rutile vanadium dioxide (P4₂/mnm, tetragonal)
functional: rev-vdW-DF2
remark: doubtful: it includes the strain energy of another functional's geometry
energy of formation: -2.55 eV per atom
measured: formation enthalpy = -713 kJ/mol (tetragonal)

ZrSnSeS₃, two-dimensional (2D) nanosheet
functional: PBE
remark: doubtful: it includes the strain energy of another functional's geometry
energy of mixing from ZrSnSe4 and ZrSnS4 as such sheets: 7.518 meV/atom

hexagonal Mn₃Sn intermetallic (P6₃/mmc, hexagonal)
functional: PW91
net moment: 1.29 μB per atom

monoclinic Sn₂GeSe₆ (C2/m, monoclinic), neutral Se monovacancy (next to 2 Ge and 1 Sn), vs. pure elements, 27 atoms/cell
functional: LDA
remark: doubtful: it includes the strain energy of another functional's geometry
defect formation energy: 0.63 eV

Ga2S3 (R-3), (11-20) surface, 6.2 Å film
functional: HSE06@PBE
remark: doubtful: the cells may differ in a second way, such as a distortion that only some of them made, so their differences needn't come from the stated change
electron affinity: 3.86 eV

alpha-gallium nitride, (101̄0) facet, t_film = 8.4 Å
functional: PBE+D3
electron affinity: 3.97 eV
measured: electron affinity = 4.06 eV ((10-10) face, scanning tunnelling spectroscopy in vacuum)

hexagonal Ti₄SiPd (P6̄m2, hexagonal), (112̄0) facet, t_film = 6.7 Å
functional: PBE
density of states within about 0.2 eV of the Fermi level: 1.682 states/eV per atom

rhombohedral TiNbH₄ (titanium niobium hydride) (R3̄m, rhombohedral), neutral H monovacancy (4-fold site), vs. pure elements, 24 atoms/cell
functional: SevenNet-0 (machine-learned potential)
defect formation energy: 0.30 eV

rhombohedral Zr₂VZn₃ intermetallic (R3̄m, rhombohedral)
functional: LDA
calculated band gap: 0.00 eV

δ-titanium hydride (Fm3̄m, cubic), (111) facet, t_film = 7.7 Å
functional: PBE
surface energy: 1.29 J/m²

hexagonal SrAlGe (strontium aluminum germanide) (P6̄m2, hexagonal), (112̄0) facet, t_film = 10.8 Å
functional: PBE
calculated band gap: 0.00 eV
measured: bulk SrAlGe (P-6m2): band gap = 0 eV (a metal, no gap)

CsCl-type ruthenium aluminide, (110) facet, t_film = 10.6 Å
functional: PBE
mean distance to the nearest neighbour: 2.589 Å
distance between the film's outermost nuclei: 8.457 Å
shortest distance between two atoms: 2.583 Å

B2 TiZn, (110) facet, t_film = 8.8 Å
functional: PBEsol
surface energy: 2.10 J/m²

MnV (Pm-3m)
functional: PET-OMat-S (machine-learned potential)
volume: 11.9 Å³ per atom
measured: volume = 12.19 Å³/atom (diffraction)

tetragonal HfTi₂N₃ (hafnium titanium nitride) (I4/mmm, tetragonal), Mo substituting for Hf, 1 in every 5 substituted
functional: PET-MAD-S 1.6 (machine-learned potential)
substitution energy: 2.99 eV

Ti4InAlC2 (P-6m2), neutral C vacancy, 32-atom cell
functional: LDA
mean outward shift of the defect site's first shell of neighbours: 0.063 Å
largest shift of a host atom: 0.067 Å

monoclinic HfTa₂Mo₂C₅ (hafnium tantalum molybdenum carbide) (C2/m, monoclinic)
functional: r²SCAN+SOC
density of states within about 0.4 eV of the Fermi level: 0.307 states/eV per atom

Mg3Al3Cd (Cm)
functional: LDA
density: 3.378 g/cm³
mean distance to the nearest neighbour: 2.906 Å
lattice constant a: 9.644 Å
lattice constant b: 2.981 Å
lattice constant c: 9.133 Å
β of the conventional cell: 94.46 °

wurtzite magnesium telluride, (112̄0) facet, t_film = 9.1 Å
functional: PBE0@PBE
ionization potential: 6.77 eV

monoclinic Cu₄InGa₃O₈ (copper indium gallium oxide) (P2/m, monoclinic), Si substituting for Ga (site 1 of 3), 1 in every 6 substituted
functional: r2SCAN
lattice constant a: 5.291 Å
lattice constant b: 3.027 Å
lattice constant c: 11.52 Å
mean distance from the doped site to its 6 nearest neighbours: 1.847 Å
change in volume per atom: -0.339 %

tetragonal YFe₂B₂ (yttrium iron boride) (I4/mmm, tetragonal), (100) facet, t_film = 5.4 Å
functional: PBE
mean distance to the nearest neighbour: 2.104 Å
distance between the film's outermost nuclei: 3.628 Å
shortest distance between two atoms: 1.805 Å

ScAl7N8 (Pm), neutral Sc-on-Al antisite (site 4 of 7), 32-atom cell, from the pure elements
functional: r2SCAN
remark: doubtful: it includes the strain energy of another functional's geometry
defect formation energy: -0.11 eV

monoclinic Zr₂TiSi₃O₁₂ (P2, monoclinic)
functional: r2SCAN
remark: doubtful
hole mass (harmonic mean over directions): 2.268 m_e

δ′-niobium nitride (P6₃/mmc, hexagonal), (101̄0) facet, t_film = 7.8 Å
functional: PBEsol
remark: doubtful: it includes the strain energy of another functional's geometry
surface energy: 2.57 J/m²